## alabandite (manganese monosulfide)
r2SCAN results
V/N: 17 Å^3/atom
observed: volume 17.82 Å³/atom (diffraction)

## Sc₃Te₂Se₂ (C2/m)
r²SCAN+rVV10, with independent particles results
optical constant k of the film at 193 nm: 1.50
thin-film refractive index (n) at λ = 193 nm: 1.87

## CsGeTaS5 (P-1)
r²SCAN+rVV10 results
formation energy: -1.0 eV/atom

## rhombohedral Lu6MoO12 (R-3)
r2SCAN results
V/N: 13 Å^3/atom

## Ti₄NbIn₃ (I4/mmm)
r2SCAN results
second-largest principal plasma energy ħω_p as a fraction of the largest: 1
total solar absorptance of a smooth, flat surface: 43 %
daylight transmittance at a film thickness of 10 nm: 19 %
quasi-static Q_LSPR (−ε_1/ε_2) at 633 nm: 0.00
optical reflectance for 633 nm light: 57 %
polarization contrast in reflectance at 633 nm: 2 points

## SrPt₃O₆ (Cmmm)
HSE06 results
calculated min. direct gap: 0.98 eV

## Mn₂Ni₅Ge (P4/mmm)
r2SCAN results
V/N: 12 Å^3/atom

## Zn₂TeSe (R3m)
r2SCAN results
phonon thermal conductivity κ_ph in the direction where it is highest, from the Boltzmann equation with r2SCAN at 300 K: 11.39 W/m·K

## In₂Ga₃P₃S₃ (Pmm2)
HSE06 results
calculated min. direct gap: 2.16 eV
calculated density: 4.05 g cm⁻³
ΔE vs. competing phases: 21 meV atom⁻¹

## weberite-type Gd₃NbO₇ (Cmcm)
r2SCAN results
remark: the magnetic order is undecided
highest magnetic moment on any atom: 6.87 Bohr magnetons
magnetization: 0.00 T
min(E_non-FM) − E_FM: -3 meV per magnetic atom

## B20 manganese monosilicide
r²SCAN+rVV10 results
formation energy: -0.4 eV/atom
observed: formation enthalpy -14.48 kcal/mol, or -0.314 eV/atom (298 K)

## TaMoTe₄ (Pmn2₁)
the Boltzmann equation for a metal (r²SCAN, scaled by Ziman's formula, with PBEsol's spin-orbit correction) results
phonon-limited resistivity at 77 K from the Ziman formula (r2SCAN, including any spin-orbit correction): 18.60 μΩ-cm

## lithium nickel phosphate (Cmcm)
r²SCAN+DMFT at 600 K with no U on the anions results
photon energy at which an insulator's DMFT absorption coefficient reaches 5 μm⁻¹: 6.3 eV
solar absorptance α_s of a 200 nm thick film (DMFT): 0.0 %
DMFT absorption coefficient at 633 nm: 0.0 per μm
reflectivity at 633 nm (DMFT): 7 %
paramagnetic-phase gap from DMFT optics: 5.1 eV
observed: LiNiPO4 (Pnma): optical gap 5.1 eV (powder, main absorption edge in diffuse reflectance)

## GeSb₂O₅ (C2/c)
HSE06 results
V/N: 15 Å^3/atom

## In₅Bi₂Te (I4/mcm)
r²SCAN+rVV10 results
spin polarization of the current (negative for minority spin): 0.00 %
Fermi velocity (RMS average): 5.48 10⁵ m/s
smallest principal plasma frequency: 2.63 eV
bulk resistivity times mean free path, ρ_0λ: 21.9 10⁻¹⁶ Ω m²
ρ_0λ along the optimal transport axis: 17.8 10⁻¹⁶ Ω m²
ρλ along the worst axis: 41.5 10⁻¹⁶ Ω m²

## AlMoO₄ (Cmmm)
r²SCAN+U results
remark: without scattering by spins
r2SCAN+U phonon thermal conductivity in the a direction at 300 K from Boltzmann transport theory: 23.33 W/m·K
lattice thermal conductivity along the b axis at 300 K (BTE, r2SCAN+U): 18.24 W/m·K
κ_L along c at 300 K (r2SCAN+U, phonon BTE): 23.87 W/m·K
largest eigenvalue of κ_lat (r2SCAN+U, phonon BTE, T = 300 K): 23.87 W/m·K
orientation-averaged κ_ph at 300 K with all elements monoisotopic (Boltzmann transport, r2SCAN with a Hubbard U correction): 22.48 W/m·K

## NbI4 (Cmc21), (021) surface
r²SCAN+rVV10 results
γ_surf: 0.1 J/m²

## Li₃YIn₄ (R3̄m), temperature: 300
self-consistent phonons (a learned potential corrected by r²SCAN+rVV10, on DFT's structure as the potential relaxed it when warm) results
minimum static SCPH frequency in the supercell at 300 K with a machine-learned potential corrected to r2SCAN: -15 cm^-1
SCPH static frequency of the lowest cell-doubling phonon at 300 K with an r2SCAN-corrected MLIP: -15 cm^-1
static-limit frequency of the softest q = 0 optical phonon at 300 K from SCPH with a machine-learned force field corrected to r²SCAN: 59 cm^-1
anharmonicity measure σ including zero-point motion at 300 K from SCPH with an r2SCAN-corrected potential: 0.30
SCPH volume V at T = 300 K with an interatomic potential corrected to the r2SCAN level: 21.62 Å^3/atom
σ^A (300 K, SCPH, r2SCAN-corrected MLIP, no zero-point motion): 0.29

## ZnCN2 (I-4m2)
r²SCAN+rVV10 results
bulk modulus: 94 GPa

## ZnAl₂Si (P4/mmm), (211) slab
r²SCAN+rVV10 results
work function φ: 4.2 eV

## PrPd₂O₄ (I4₁/a)
r2SCAN results
V/N: 13 Å^3/atom

## ScSbTe₃ (R3m), (011̄8) slab
r²SCAN+rVV10 results
γ_surf: 0.5 J/m²

## arsenopyrite-type rhodium diphosphide
r2SCAN results
calculated density: 6.04 g cm⁻³
ΔE vs. competing phases: -39 meV atom⁻¹
crystal binding energy relative to isolated atoms: 4.81 eV/atom
observed: density 6.119 g/cm³ (x-ray)

## Ba₃NiO₅ (I4/mcm)
Meep, on r²SCAN results
wire grid polarizer contrast ratio at 365 nm: 2.5 dB
wire-grid polarizer transmittance at 365 nm: 86 %

## Ti2CdC (P63/mmc)
r²SCAN, for the best-conducting or the mean polarisation results
remark: above a zero of ε1 at 1.41 eV that is too damped to count
lowest plasmon energy for the most conductive or the average polarisation: 12.45 eV

## Mg₂WO₅ (Cmcm), (001) slab
r2SCAN results
γ_surf: 0.7 J/m²

## MnPtAsO₆ (P3̄1c)
HSE06 results
calculated band gap E_g: 1.6 eV

## CaBe2N2 (I4/mcm)
DD-r²SCANH results
calculated band gap E_g: 4.4 eV

## Nd₂GeBr₂ (P3̄m1)
r²SCAN+rVV10 results
remark: 4f moments left out
magnetic moment per atom: 0.0 μB per atom

## CePtSi₂ (Cmcm), (111) slab
r2SCAN results
work function φ: 4.0 eV

## Hf₂TlC (P6₃/mmc), (101̄2) slab
r2SCAN results
γ_surf: 2.0 J/m²

## InSbSe (Pm)
DD-r²SCANH with spin-orbit coupling results
calculated band gap E_g: 1.6 eV